| Formula | Space group | System | Theory | Remark | Result | experiment |
|---|---|---|---|---|---|---|
| In2Al3P5 | Cm | - | HSE06@PBE | - | calculated largest gap near E_F 1.988 eV; calculated HOMO-LUMO gap 1.988 eV | - |
| CrPS4 | C2/m | neutral P_Cr center, cell size N_atoms = 36 | r²SCAN+rVV10 | - | calculated largest gap near E_F 1.015 eV; calculated HOMO-LUMO gap 1.015 eV | undoped CrPS4 (C2/m): optical gap = 1.4 eV (optical absorption edge) |
| InTe | P63/mmc | - | PBE+D3(BJ) | - | calculated largest gap near E_F 0.252 eV; calculated HOMO-LUMO gap 0.252 eV | InTe (P63/mmc): band gap = 1.8 eV (film, 2 layers, scanning tunnelling spectroscopy) |
| K2PtCl4 | P4/mmm | Pd_Pt center, sublattice concentration 1/4 | PBE0@PBE | - | calculated largest gap near E_F 3.656 eV; calculated HOMO-LUMO gap 3.656 eV | - |
| Ba2SrHf3O9 | Cmmm | N_O center (site 4 of 4), sublattice concentration 1/18 | HSEsol | doubtful | calculated largest gap near E_F 2.263 eV | - |
| InAlO3 | P63/mmc | neutral In_i center, cell size N_atoms = 30 | DFT-PBEsol | - | calculated largest gap near E_F 0.770 eV; calculated HOMO-LUMO gap 0.000 eV | - |
| BaPbSn2F8 | - | neutral V_F center (site 4 of 4) in a sheet, cell size N_atoms = 24 | MS2 | - | calculated largest gap near E_F 2.395 eV; calculated HOMO-LUMO gap 1.497 eV | - |
| AlN | - | neutral N_Al center, cell size N_atoms = 36 | PBE0@PBE | doubtful | calculated largest gap near E_F 2.799 eV | undoped AlN (P63mc): band gap = 6.02 eV (298 K, direct) |